First-principles data

crystal & symmetry & system & measured & functional & remark & magnetic moment [μB per atom] \\
\hline
Mn2Fe3Pt2Co & Pmm2, #25 & - & - & HSE06 & - & 2.52 \\
Fe5Pb & P4/mmm, #123 & FM ordering & - & WC & - & 2.02 \\
Fe3Se4 & C2/m, #12 & - & saturation moment per atom = 0.09857 μB (experimental value quoted from Adachi 1961) & WC & - & 0.41 \\
V4Mn5O12 & C2/c, #15 & - & - & HSE06 & - & 1.48 \\
V2MoO6 & P-31m, #162 & +2.4% (0001) biaxial strain & - & TM & - & 0.44 \\
CrN & I4/mmm, #139 & - & - & PBEsol+SOC & - & 0.00 \\
Fe2CoMn3 & P2/m, #10 & under 8 GPa & - & HSE06 & - & 0.00 \\
IrNi7 & Fm-3m, #225 & uniaxially strained by +3% along [001] & - & PBEsol & doubtful & 0.51 \\
IrNi5CuAu & Immm, #71 & - & - & PBEsol & doubtful & 0.17 \\
ordered MnSe0.5Te0.5 & Pmmn, #59 & - & - & LAK & not the ground state & 2.50 \\
L21 FeCo2Ga & - & under 3 GPa & FeCo2Ga (Fm-3m) at ambient pressure: saturation moment per atom = 1.3 μB (low temperature compared to Tc, SQUID magnetometry) & WC & - & 1.25 \\
CrGa2 & P6/mmm, #191 & - & - & LDA & doubtful: it relaxed to a cell whose proportions differ from the given one's by over 8% & 0.00 \\
SrCuMnGe2 & I-4m2 & - & - & SCAN & - & 0.77 \\
La4Co3Zn & Pmm2, #25 & at the lattice parameters of La4Pt3Zn & - & PBEsol & - & 0.13 \\
Ti6Al2C & Fm-3m, #225 & - & - & BEEF-vdW & - & 0.22 \\
MoBr4 & C2/m, #12 & +1.6% strain along [001], no Poisson relaxation & - & HSE06 & - & 0.20 \\
Ta7Co & I4/mmm, #139 & - & - & PBEsol & - & 0.04 \\
MnSn2 & I4/mcm, #140 & - & - & WC & - & 0.68 \\
VF4 & P21/c, #14 & AFM, alternating (001) planes & - & LDA & - & 0.00 \\
C8H12Cl4N4O2V2 & P-1, #2 & - & - & r2SCAN+rVV10 & - & 0.06 \\
CrSCl & Pmmn, #59 & +0.5% (001) biaxial strain & - & LDA & - & 1.00 \\
CrAu2 & Pnma & at 3 GPa & - & PBEsol & - & 0.00 \\
Co3AgAl4 & P3m1 & on the lattice of Co3CuAl4 & - & PBEsol+SOC & - & 0.40 \\
Mn2PtPd & Pmmm & - & - & AM05 & not the ground state & 2.17 \\